Computed values

With GFN1-xTB (tight binding), we obtain for β-GaN (+2.25% uniaxial strain parallel to [001]) a volume of 13.0 Å3/atom. As measured, unstrained GaN (P63mc) has a volume of 11.52 Å³/atom (diffraction).
Calculations on CrNbO4 (Cmmm) (+2.25% uniaxial strain parallel to [010]) with PBE yield a volume of 11.2 Å3/atom.
Calculations on Ga6N5P (P3m1) with PBE+D3 yield a volume of 12.8 Å3/atom.
Calculations on SnWO5 (I4mm) (at a pressure of 12 GPa) with LDA yield a calculated minimum vertical band gap of 2.100 eV.
With PBE, we obtain for Pb8Cd2S5Te5 (Cm) (+2% uniaxial strain parallel to [100]) an a of 32.46 Å, a b-axis lattice constant of 4.387 Å, a c-axis length of 9.056 Å, a theoretical density of 7.032 g/cc, a ⟨dNN⟩ of 2.867 Å and a shortest Cd–X distance (X in the first shell) of 2.613 Å.
With r2SCAN, we obtain for ZrTi3Si2Ge2 (Pm) (-1.5% biaxial strain in the (001) plane) a near-Fermi-level density of states (DOS, window half-width ≈ 0.2 eV) of 0.364 states/eV per atom, a strain energy per atom of 6.146 meV atom⁻¹ and a direction-averaged in-plane stress σip (positive for tension) of -4.000 GPa.
With r2SCAN, we obtain for Sn2CdSeTe2 (P3m1) a theoretical density of 6.459 g/cc, a ⟨dNN⟩ of 3.019 Å, an a of 4.366 Å, a c-axis length of 10.65 Å and an average distance from the Cd site to its 6 nearest neighbors of 2.998 Å.
With PBE, we obtain for WTi3Si4 (Pm) (at a pressure of 5 GPa) a longest Ti–X distance (X = first-shell neighbor) of 2.716 Å and a volume strain εV of -2.813 %.